Computed values

YAu2Al4Si in P4/nmm, neutral aluminum-on-gold antisite defect (8-fold site), 32-atom cell, from the pure elements by PBEsol -> energy of formation 2.53 eV
BeZn3S4 in P-43m by r2SCAN -> directionally averaged hole effective mass (harmonic mean) 0.478 mₑ, modulus of rigidity (Hill average) 41.76 GPa, Young's modulus (Voigt–Reuss–Hill average) 107.3 GPa, C11 118.7 GPa, C12 64.97 GPa, C44 56.16 GPa
Sr4Mg3Zn2, (110)-cut slab, about 8 Å thick (on the ordered crystal's own axes), with In for the outermost Zn by PBEsol -> electron work function 2.87 eV
Mn2IrGa in P4/mmm, Zn substituting for Ga, 1 in 8 by r2SCAN (remark: not the ground state; doubtful: it relaxed to a cell whose proportions differ from the given one's by over 8%) -> average DOS within approximately ±0.4 eV of the Fermi level 0.479 states/eV per atom, spin polarization around the Fermi energy -24.22 %, total spin magnetic moment of the cell 64.44 μB, highest spin moment of any atom 3.904 μB
Hf5NbN6 in R32 by r2SCAN -> average DOS within approximately ±0.4 eV of the Fermi level 0.277 states/eV per atom
CaMnIrGe2 in I-4m2, (100)-oriented surface, 6.0 Å film by rVV10 -> net spin moment 0.64 Bohr magnetons per atom
Mg3Pd2AuGa3 in P-62m by PBEsol (remark: doubtful) -> average DOS within approximately ±0.4 eV of the Fermi level 0.307 states/eV per atom
W3RuIr2 in P4/mmm, (101)-oriented surface, 8.0 Å film by HSE12s -> average DOS within approximately ±0.2 eV of the Fermi level 0.737 states/eV per atom
CdHg4Te5 in I-4m2 by PBEsol (remark: without LO-TO splitting) -> ω_max(Γ) 147 1/cm [lab value: Hg0.8Cd0.2Te (alloy, F-43m): highest zone-centre phonon 153.7 cm⁻¹ (film, 30 K, far-infrared reflectivity)]
Rh3IrGe4 in Pm, neutral Ge vacancy (site 3 of 4), 32-atom cell, from the pure elements by PET-OMAD-S (machine-learned potential) -> energy of formation 3.09 eV
LaY4Se5 in R-3m, neutral nitrogen interstitial defect, 30-atom cell by HSE06 -> average DOS within approximately ±0.4 eV of the Fermi level 0.374 states/eV per atom
Y3Ru2In in P4/mmm by PBEsol -> min. optical phonon freq. at Γ (imag. as negative) 65.12 1/cm
Ti5Ru6Sb in Immm, (001)-oriented surface, 13.0 Å film by r2SCAN -> specific surface energy 2.93 J m-2
Co2ZrGe2 in Fmmm by PBEsol -> θ_D from the mean sound velocity 446.2 K
IrRh5Al8 in P2/m by BEEF-vdW -> average volume per atom 15.1 Å³ per atom
Mg2CuAl in P63/mmc, (0001) surface, 12.6 Å film by PET-OMat-S (machine-learned potential) -> specific surface energy 0.71 J m-2